Task: estimate the PBEsol result for Ba2Mn4PbGe3 (Amm2, orthorhombic).
Answer: computed band gap 0.00 eV

Task: estimate the GFN1-xTB (tight binding) result for GeBi2Te4 (R-3m) (+0.75% uniaxial strain along [1-100]) (remark: without LO-TO splitting).
Answer: highest zone-center phonon 180 cm⁻¹
Experimentally, unstrained GeBi2Te4 (R-3m) has a highest zone-centre phonon of 152 cm⁻¹ (single crystal, 300 K, Raman scattering).

Task: estimate the HSE06 result for GaAlB2AsP3 (Pm, monoclinic).
Answer: density 3.619 g/cm³, mean distance to the nearest neighbour 2.083 Å, lattice constant a 6.171 Å, lattice constant b 3.566 Å, lattice constant c 6.309 Å and β of the conventional cell 109.0 °

Q: What does r2SCAN give for MnMo3Co4 (I4/mmm, tetragonal)?
A: The formation energy is 0.19 eV per atom.

Task: estimate the HSE06 result for Ti4CoAg (P4/mmm, tetragonal).
Answer: formation energy -0.19 eV per atom

Task: estimate the PBEsol result for TiWInC (P6_3mc, hexagonal).
Answer: bulk modulus 177 GPa

Q: What does r2SCAN+SOC give for TiNiSi2 (P4/nmm, tetragonal)?
A: The density of states within about 0.2 eV of the Fermi level is 0.690 states/eV per atom.

Task: estimate the mBJ result for KCaSb (P4/nmm, tetragonal).
Answer: onset of strong absorption (10 per μm) 2.680 eV, reflectance at 589 nm 22.09 %, refractive index at 589 nm 2.774, extinction coefficient at 589 nm 0.001, refractive index at 193 nm 1.059 and extinction coefficient at 193 nm 1.285

Q: What does r2SCAN give for RbK2Cu3P2 (R-3m, rhombohedral) (remark: doubtful)?
A: The electron effective mass is 0.41 electron masses.

Q: What does LDA give for InGaAl3Sb5 (Imm2) (remark: doubtful: it includes the strain energy of another functional's geometry)?
A: The formation energy is -0.11 eV per atom.

Task: estimate the TPSS result for anatase (TiO2) (+0.5% [110] uniaxial strain).
Answer: computed smallest direct gap 2.493 eV
As measured, unstrained TiO2 (anatase, I41/amd) has a smallest direct gap of 3.5 eV.

Task: estimate the r2SCAN result for Cu2HgSiS4 (Pc) (+3% shear strain between [001] and [010]).
Answer: lowest optical phonon at the zone centre (negative if imaginary) 38.40 cm⁻¹

Q: What does r2SCAN+D3(BJ) give for Pt2Se3Te (P3m1, trigonal) (pressure: 1 GPa)?
A: The lowest optical phonon at the zone centre (negative if imaginary) is 39.01 cm⁻¹.

Q: What does PET-MAD-S 1.6 (machine-learned potential) give for BaSrRhGe (R3m, rhombohedral)?
A: The volume is 34.4 Å³ per atom.

Q: What does TASK give for Na2Ag2Br3I (C2, monoclinic)?
A: The hole mass (harmonic mean over directions) is 1.923 m_e.

Q: What does Stillinger-Weber (force field) give for Cd5Hg2S6Se (Imm2, orthorhombic)?
A: The bulk modulus is 61 GPa.